First-principles data

TaSe3 [P21/m], Y substituting for Ta (site 2 of 2), 1 in 8 / MS1 (remark: doubtful: it includes the strain energy of another functional's geometry) / substitution energy: -1.28 eV
rhombohedral Co₂Ag₃Cu₃ [R3̄m, No. 166], Ni_Cu (next to 6 Co and 6 Cu), 8.33% Ni substitution / r2SCAN meta-GGA (remark: doubtful: differences from other cells or methods may come from unequal k-meshes, smearings or other settings) / net spin moment of the cell: 16.08 μB
trigonal La₃FeGa₃Ge₂ [P31m, No. 157] / r2SCAN meta-GGA / lattice constant a: 7.250 Å / lattice constant c: 4.349 Å
hexagonal Mg₂Zr₃Pd₃ [P6₃/mcm, No. 193], neutral Mg_Zr, 32-atom supercell, elemental reference states / DFT (PBEsol) / formation energy: 0.04 eV
rhombohedral ordered Si₀.₅Ge₀.₅ [R3, No. 146], Sb_Ge (next to 2 Ge and 2 Si), 1 in every 16 substituted / r2SCAN meta-GGA / substitution energy: 0.61 eV
orthorhombic Ti₄VMo [Amm2, No. 38] / PET-OMat-S (machine-learned potential) / formation energy: 0.03 eV per atom
TiS [I41md], (100) surface, 11.2 Å film / WC / ionization potential: 4.11 eV
triclinic Ag₄Al₅ [P1̄, No. 2] / EAM (force field) / volume: 16.7 Å³ per atom
monoclinic Sc₄SbBi₃ [P2/c, No. 13] / PET-MAD-S 1.6 (machine-learned potential) / volume: 26.8 Å³ per atom
tetragonal H₄NI, free-standing 2D crystal, 1-layer-thick film / HSE06+D3 (remark: doubtful: two programs disagree under rVV10) / height between the outermost atoms: 3.362 Å / lattice constant a: 6.286 Å
Zn8S3Te5 [Pm], neutral Zn vacancy (site 1 of 8), 32-atom cell, from the pure elements / PET-OMat-S (machine-learned potential) / formation energy: 2.03 eV
orthorhombic La₂Zr₂BiSb [Fmm2, No. 42] / DFT (PBEsol) / density of states within about 0.4 eV of the Fermi level: 1.132 states/eV per atom / shear modulus (Hill average): 31.90 GPa / Young's modulus (Hill average): 83.84 GPa / elastic constant C11: 102.8 GPa / elastic constant C12: 66.11 GPa / elastic constant C13: 53.03 GPa
bridgmanite (MgSiO₃), Na_Mg, 1 in every 8 substituted / HLE17 / net spin moment of the cell: 0.996 μB / largest spin moment on one atom: 0.105 μB
tetragonal TaPd₆Bi [P4/mmm, No. 123] / DFT-LDA / density of states within about 0.4 eV of the Fermi level: 0.570 states/eV per atom
trigonal Ta₂TiSiC₄ [P3m1, No. 156], Bi_Ta (site 1 of 2), 1 in every 8 substituted / PET-OMAD-S (machine-learned potential) / substitution energy: 4.52 eV
CaZn₂GaSi, slab model of the (100) surface, roughly 8 angstroms thick, using the ordered phase's crystallographic axes, outermost calcium atoms replaced by lanthanum / optB88-vdW / work function: 3.49 eV
Ni3Sn [Pmmn], (001) surface, 4.5 Å film / r2SCAN meta-GGA / work function: 4.67 eV
tetragonal ordered Ba₂As₀.₅P₀.₅(101) surface [P4/mmm, No. 123], film thickness 13.2 Å / MACE-MPA-0 (machine-learned potential) / surface energy: 0.21 J/m²
NaAlSnPbO6 [R3] / r2SCAN meta-GGA / volume: 11.7 Å³ per atom
wolframite-type MgMoO₄ [P2/c, No. 13], Ga_Mo, 1 in every 4 substituted / HSE06 hybrid DFT / calculated widest gap near the Fermi level: 1.211 eV / net spin moment of the cell: 3 μB / largest spin moment on one atom: 0.836 μB [lab value: MgMoO4 (C2/m): optical gap 4.97 eV (the energy at which the edge's Urbach tails converge, from 100 to 500 K, by optical absorption, on a single crystal)]
anatase (TiO₂), (101) face, film thickness 14.0 Å / HSE06 hybrid DFT / ionization potential: 8.47 eV [lab value: ionisation energy 8.07 eV ((101) face, photoelectron spectroscopy)]
hexagonal Ti₃Pt₂NiAl₃ [P6̄2m, No. 189] / r2SCAN meta-GGA / density of states within about 0.4 eV of the Fermi level: 0.584 states/eV per atom
cubic Ni₄CuSe₈ [F4̄3m, No. 216] / DFT-LDA / density of states within about 0.4 eV of the Fermi level: 0.626 states/eV per atom
tetragonal GdCuGa₃(100) surface [I4mm, No. 107], film thickness 6.1 Å / r2SCAN meta-GGA / net magnetic moment: 1.45 μB per atom